Simulation summary

DFT (PBEsol) run on Na₆AsPSe₈ (No. 81), +0.75% (001) biaxial strain finished: lattice strain Δd/d_0 of the (001) planes = -0.596 %
DFT (PBEsol) run on trirutile CoTa₂O₆, +1.5% uniaxial deformation along [100] finished: unit cell dimension c = 8.975 Å, D_calc = 8.411 g cm⁻³, average nearest-neighbor distance ⟨d_NN⟩ = 1.991 Å, shortest O–neighbor distance in the first coordination shell = 1.972 Å, first-shell O bond distance (max.) = 2.080 Å, mean transverse normal strain = -0.582 %; vs observed: unstrained CoTa2O6 (trirutile, P42/mnm): a = 4.73, c = 9.16 Å
rVV10 run on Sn₄S₂TeSe (No. 6) finished: D_calc = 5.319 g cm⁻³, average nearest-neighbor distance ⟨d_NN⟩ = 2.737 Å, a = 4.697 Å, cell length b = 4.213 Å, unit cell dimension c = 11.76 Å, β (conventional cell) = 90.35 °
rev-vdW-DF2 run on h-BN (No. 194), uniaxial ε_[11-20] = +2.4%, ε_⊥ = 0 finished: average nearest-neighbor distance ⟨d_NN⟩ = 1.455 Å, shortest B–neighbor distance in the first coordination shell = 1.455 Å, first-shell B bond distance (max.) = 1.472 Å
DFT (LDA) run on fcc Ti, -1.5% (110) biaxial strain finished: D(E) averaged from about 0.2 eV below to about 0.2 eV above E_F = 1.717 states/eV per atom, ⟨v_F⟩ = 3.475 10⁵ m/s
DFT (LDA) run on Cs₂FeCdGe₆N₆ (No. 225) finished: formation energy = 0.53 eV atom⁻¹
PET-OMAD-S (machine-learned potential) run on Sn₂CGe (No. 25) (remark: doubtful: it relaxed to a cell whose proportions differ from the given one's by over 8%) finished: softest optical mode frequency at q = 0 (negative if unstable) = 55.02 cm⁻¹
MACE-MPA-0+D3(BJ) (machine-learned potential) run on CdAl2SiO6 (P-3m1) finished: c44 = 41.14 GPa
DFT (PBEsol) run on Mn₂ZrTiO₆ (No. 146) finished: computed band gap = 1.33 eV
GLLB-SC run on Hf₃ZrO₈ (No. 111) (remark: doubtful) finished: hole conductivity effective mass (directional harmonic mean) = 1.218 mₑ
DFT (r2SCAN) run on Tm (P63/mmc) finished: softest optical mode frequency at q = 0 (negative if unstable) = 62.73 cm⁻¹
GW (G0W0 from PBE) run on InAlO₃ (No. 194) finished: computed E_g^dir = 4.130 eV
DFT (PBE) run on anatase TiO₂, +0.8% (100) biaxial strain finished: cell volume per atom = 11.8 Å³ per atom; vs observed: unstrained TiO2 (I41/amd): volume 12.01 Å³/atom (diffraction)
GFN1-xTB (tight binding) run on InGaPAs (P3m1), +5.4% shear strain between [1-100] and [11-20] finished: strain-induced change in total energy = 6.069 meV/atom, tangential stress = 1.488 GPa
rev-vdW-DF2 run on Mo2SSe3 (P3m1) finished: cell volume per atom = 19.6 Å³ per atom
r2SCAN+rVV10 run on Ge₂SbInTe₅ (No. 156), P3m1 ordered phase, 10% dissimilar pairs finished: cell volume per atom = 29.2 Å³ per atom
optB88-vdW run on K2TaNbO6 (P4mm), +1.5% uniaxial strain along [100], other dimensions held finished: computed E_g^dir = 2.256 eV
DFT (PBE) run on WCrGe₂Si₂ (No. 38) finished: cell volume per atom = 13.9 Å³ per atom
PET-OMat-S (machine-learned potential) run on MnFeCoSn (No. 216), -1.5% uniaxial deformation along [110] finished: strain-induced change in total energy = 1.786 meV/atom, longitudinal stress in uniaxial tension (+) or compression (−) = -2.861 GPa
DFT (LDA) run on Sc2Ge2Te5 (P-3m1), +0.8% biaxial strain in the (10-10) plane finished: strain-induced change in total energy = 0.875 meV/atom, average of the two in-plane principal stresses (tension taken as positive) = 0.632 GPa
optB88-vdW run on Pd2IrPtGe4 (Pm) finished: formation energy = -0.41 eV atom⁻¹
DFT (PBEsol) run on PbSnC₂ (No. 156) (remark: doubtful) finished: VRH shear modulus G = 71.19 GPa, Young's modulus (Voigt–Reuss–Hill average) = 177.0 GPa, c11 = 217.1 GPa, c12 = 79.43 GPa, c13 = 48.10 GPa, c33 = 249.1 GPa
DFT (PBEsol) run on MgZnHfSnO₆ (No. 146), +2.4% uniaxial deformation along [0001] finished: cell volume per atom = 11.4 Å³ per atom
rSCAN run on wurtzite-derived ZnSiN₂ finished: computed E_g^dir = 3.969 eV
DFT (PBE) run on Cu₂Sc₃GaO₈ (No. 166), +1.5% (11-20) biaxial strain finished: highest spin magnetic moment among all atomic sites = 0.592 Bohr magnetons, strain-induced change in total energy = 3.086 meV/atom, average of the two in-plane principal stresses (tension taken as positive) = 2.901 GPa
AM05 run on wurtzite GaP finished: computed E_g^dir = 1.308 eV; vs observed: GaP (P63mc): band gap 2.19 eV (nanostructure, film, 10 K, photoluminescence excitation)
DFT (LDA) run on tetragonal WSi2 (I4/mmm), -2.4% uniaxial strain along [001] finished: D(E) averaged from about 0.2 eV below to about 0.2 eV above E_F = 0.083 states/eV per atom
DFT (r2SCAN) run on TaNbW₂ (No. 216) finished: cell volume per atom = 16.8 Å³ per atom
hybrid DFT (HSE06) run on Al₂AsSb (No. 115), P222 ordered phase finished: E − E(P-4m2 ordering) = 0.000 meV/atom
GLLB-SC run on MgCdTe₂ (No. 122) finished: computed band gap = 2.92 eV
DFT (PBE) run on cubic Laves phase LuAl2 (Fd-3m), +1.5% biaxial strain in the (001) plane finished: D(E) averaged from about 0.2 eV below to about 0.2 eV above E_F = 0.593 states/eV per atom, strain-induced change in total energy = 5.226 meV/atom, average of the two in-plane principal stresses (tension taken as positive) = 2.779 GPa
rigid-ion Morse (force field) run on LiAlSn2O6 (R3) finished: c44 = 56.80 GPa, ν_VRH = 0.313, longitudinal wave speed c_L in a polycrystal = 6.796 km/s, transverse wave speed c_T in a polycrystalline solid = 3.547 km/s, Debye temperature from elastic constants = 538.6 K